First-principles data

| formula | symmetry | observed | theory | remark | result |
|---|---|---|---|---|---|
| tetragonal Ru₃Co₃Pt₂Ni₂ | P4mm, no. 99 | - | DFT (PBEsol) | - | mass density 13.46 g/cm3; average nearest-neighbor distance 2.554 Å; a 2.608 Å; lattice constant c 17.90 Å; avg. NN distance at the Ru site (8 neighbors) 2.541 Å |
| rhombohedral Ba₃Mo₂O₉ | R3̄m, no. 166 | - | HSE06 hybrid DFT | - | mass density 6.308 g/cm3; average nearest-neighbor distance 2.081 Å; a 5.725 Å; lattice constant c 20.80 Å; avg. NN distance at the Mo site (3 neighbors) 1.788 Å |
| rhombohedral ordered SnHg₀.₅Zn₀.₅S₂ | R3m, no. 160 | - | HSE06 hybrid DFT | - | mass density 4.629 g/cm3; average nearest-neighbor distance 2.536 Å; a 3.985 Å; lattice constant c 49.44 Å; avg. NN distance at the Sn site (4 neighbors) 2.887 Å |
| monoclinic Nb₂PdSe₄ | C2/m, no. 12 | - | DFT (PBEsol) | - | mass density 7.521 g/cm3; average nearest-neighbor distance 2.578 Å; a 13.46 Å; lattice constant b 3.474 Å; lattice constant c 6.375 Å; cell angle beta (conventional cell) 115.7 degrees |
| orthorhombic La₆SnPb₂ | Amm2, no. 38 | - | r2SCAN meta-GGA | - | mass density 7.354 g/cm3; average nearest-neighbor distance 3.252 Å; a 4.720 Å; lattice constant b 14.91 Å; lattice constant c 8.772 Å; avg. NN distance at the Sn site (8 neighbors) 3.297 Å |
| tetragonal CoMgGe | P4/nmm, no. 129 | a = 3.896, c = 6.193 Å (X-ray diffraction) | DFT (PBEsol) | - | mass density 5.734 g/cm3; average nearest-neighbor distance 2.488 Å; a 3.842 Å; lattice constant c 6.117 Å; avg. NN distance at the Mg site (10 neighbors) 2.824 Å |
| monoclinic ordered RuSi₀.₅Ge₀.₅ | P2₁, no. 4 | - | DFT (PBEsol) | - | mass density 9.317 g/cm3; average nearest-neighbor distance 2.410 Å; a 4.754 Å; lattice constant b 4.762 Å; lattice constant c 4.769 Å; cell angle beta (conventional cell) 90.95 degrees |
| monoclinic CoInPd₄ | Pm, no. 6 | - | DFT (PBEsol) | - | mass density 11.21 g/cm3; average nearest-neighbor distance 2.645 Å; a 4.661 Å; lattice constant b 2.851 Å; lattice constant c 6.686 Å; cell angle beta (conventional cell) 91.08 degrees |
| monoclinic ReW₃S₄Te₄ | Pm, no. 6 | - | r2SCAN+D3(BJ) | - | mass density 8.751 g/cm3; average nearest-neighbor distance 2.501 Å; a 5.770 Å; lattice constant b 3.327 Å; lattice constant c 13.60 Å; cell angle beta (conventional cell) 90.26 degrees |
| monoclinic AuAgBr₅ | C2/m, no. 12 | - | r2SCAN meta-GGA | doubtful: the cells may differ in a second way, such as a distortion that only some of them made, so their differences needn't come from the stated change | mass density 5.009 g/cm3 |
| tetragonal Sr₂Cd₃GaSn₄ | P4̄m2, no. 115 | - | r2SCAN meta-GGA | - | mass density 6.252 g/cm3; average nearest-neighbor distance 3.005 Å; a 4.892 Å; lattice constant c 11.73 Å; first-shell ⟨d⟩ at the Cd site 2.887 Å |
| orthorhombic BaAlCuS₃ | Cmcm, no. 63 | - | r2SCAN meta-GGA | - | mass density 4.460 g/cm3; average nearest-neighbor distance 2.454 Å; a 3.765 Å; lattice constant b 13.24 Å; lattice constant c 9.679 Å; avg. NN distance at the Al site (6 neighbors) 2.514 Å |
| cubic VRu₃ | Pm3̄m, no. 221 | - | DFT (PBEsol) | - | mass density 11.08 g/cm3; average nearest-neighbor distance 2.657 Å; a 3.758 Å; avg. NN distance at the Ru site (12 neighbors) 2.657 Å |
| HgZn5Te6 | P3m1 | - | r2SCAN meta-GGA | - | mass density 6.035 g/cm3; average nearest-neighbor distance 2.658 Å; a 4.372 Å; lattice constant c 21.49 Å; avg. NN distance at the Hg site (4 neighbors) 2.791 Å |
| orthorhombic chlorogermane (GeH₃Cl) | Cmc2₁, no. 36 | - | HSE06+D3 | - | mass density 2.171 g/cm3; average nearest-neighbor distance 1.651 Å; a 7.239 Å; lattice constant b 5.597 Å; lattice constant c 8.389 Å; avg. NN distance at the Ge site (3 neighbors) 1.515 Å |
| rhombohedral Ba₂SrTa₂O₈ | R3̄m, no. 166 | - | HSE06 hybrid DFT | - | mass density 6.336 g/cm3; average nearest-neighbor distance 2.007 Å; a 6.086 Å; lattice constant c 20.89 Å; avg. NN distance at the Ta site (4 neighbors) 1.848 Å |
| BaAg2O2 | I41/amd | - | r2SCAN meta-GGA | - | mass density 6.902 g/cm3; average nearest-neighbor distance 2.178 Å; a 5.856 Å; lattice constant c 10.81 Å; avg. NN distance at the Ag site (2 neighbors) 2.077 Å |
| ZrNi2Cd3 | P6/mmm | - | r2SCAN meta-GGA | - | mass density 8.464 g/cm3; average nearest-neighbor distance 2.724 Å; a 5.361 Å; lattice constant c 4.302 Å; avg. NN distance at the Cd site (8 neighbors) 2.665 Å |
| FeCo5Zn2 | I4/mmm | - | DFT (PBEsol) | - | mass density 9.020 g/cm3; average nearest-neighbor distance 2.408 Å; a 3.928 Å; lattice constant c 11.49 Å; avg. NN distance at the Zn site (8 neighbors) 2.485 Å |
| tetragonal MgAu₅Zn₂ | I4/mmm, no. 139 | - | DFT (PBEsol) | - | mass density 14.69 g/cm3; average nearest-neighbor distance 2.731 Å; avg. NN distance at the Zn site (12 neighbors) 2.787 Å |
| C4H5N3Se5 | P-1 | - | rVV10 | - | mass density 3.055 g/cm3; average nearest-neighbor distance 1.433 Å; a 7.431 Å; lattice constant b 8.004 Å; lattice constant c 10.07 Å; first-shell ⟨d⟩ at the Se site 1.711 Å |
| tetragonal Fe₃Pt | P4/mmm, no. 123 | - | DFT (PBEsol) | - | mass density 12.17 g/cm3; average nearest-neighbor distance 2.483 Å; a 2.873 Å; lattice constant c 5.993 Å; avg. NN distance at the Pt site (8 neighbors) 2.617 Å |
| AuNiS2 | P2/c | - | DFT (PBEsol) | - | mass density 8.089 g/cm3; average nearest-neighbor distance 2.267 Å; a 6.777 Å; lattice constant b 3.356 Å; lattice constant c 5.815 Å; cell angle beta (conventional cell) 96.84 degrees |
| orthorhombic ytterbium(II) chloride (YbCl₂) | Pnnm, no. 58 | YbCl2 (Pbca): density 5.27 g/cm³ | HSE06 hybrid DFT | - | mass density 4.899 g/cm3; average nearest-neighbor distance 2.715 Å; a 6.262 Å; lattice constant b 6.416 Å; lattice constant c 4.116 Å; avg. NN distance at the Cl site (3 neighbors) 2.718 Å |